DFT results

| Crystal | Symmetry | Case | Method | Remark | Result | experiment |
|---|---|---|---|---|---|---|
| YCo3B2 | P6/mmm | - | DFT (LDA) | - | cell volume per atom 10.3 Å3/atom | volume 11.11 Å³/atom (diffraction) |
| Al1 Cu1 Ti2 | I4/mmm, no. 139 | - | DFT (LDA) | doubtful: it includes the strain energy of another functional's geometry | formation energy from the elements -0.28 eV/atom | - |
| Föppl-structure dilithium peroxide | - | - | GLLB-SC | doubtful | orientationally averaged effective hole mass (harmonic average) 3.444 m₀ | - |
| Ag1 Pd2 Sn1 | P6̄m2, no. 187 | - | DFT-PBE | - | cell volume per atom 20.3 Å3/atom | - |
| Hf1 N2 Ti1 | P4/mmm, no. 123 | (1,1) superlattice | DFT-PBEsol | - | ρλ figure of merit for c-axis transport 6.229 10⁻¹⁶ Ω m² | - |
| β-trimagnesium diarsenide | - | - | DFT-PBEsol | - | cell volume per atom 21.0 Å3/atom | Mg3As2 (Pn-3m): volume 22.70 Å³/atom (diffraction) |
| Ca3 Cd2 Hg1 | P3̄m1, no. 164 | - | DFT (LDA) | - | electronic DOS in a window of about ±0.4 eV centered on the Fermi energy 0.614 states/eV per atom; maximum zone-centre vibrational frequency of the computational cell 183.2 cm-1; excess enthalpy over a mechanical mixture of Pm3̄m CaHg and Pm3̄m CaCd -0.960 meV per atom | - |
| fluorite-type strontium dichloride | - | - | DFT (LDA) | without LO-TO splitting | highest-frequency Γ mode without LO–TO splitting 196 cm-1 | - |
| half-Heusler titanium nickel stannide | F4̄3m, no. 216 | - | DFT-PBEsol | - | wavenumber of the lowest-lying optical phonon at the Brillouin zone centre (negative if imaginary) 225.9 cm-1; mean κ_lat (T = 300 K) 17.37 W m-1 K-1; directionally averaged lattice thermal conductivity at 300 K without isotope scattering 18.30 W m-1 K-1 | thermal conductivity 8 W/(m K) (half-Heusler, polycrystal, 298 K, approximate, total, arc melted and annealed, steady state) |
| CsCl-type LiAg | Pm3̄m, no. 221 | - | DFT-PBE | - | electronic DOS in a window of about ±0.2 eV centered on the Fermi energy 0.292 states/eV per atom; isotropic shear modulus μ (Hill approximation) 14.44 GPa; VRH Young's modulus 38.84 GPa; single-crystal elastic constant C11 47.52 GPa; single-crystal elastic constant C12 38.91 GPa; single-crystal elastic constant C44 30.44 GPa | - |
| C11b Hf₂Cu | - | - | DFT-PBEsol | - | unit-cell parameter a 3.137 Å; unit-cell edge length c 10.98 Å; density 12.92 g/cm3; average nearest-neighbor distance 2.802 Å | a = 3.17, c = 11.133 Å (X-ray powder diffraction) |
| N1 Ti1 W1 | P3m1, no. 156 | - | DFT (r2SCAN) | - | incompressibility 276 GPa | - |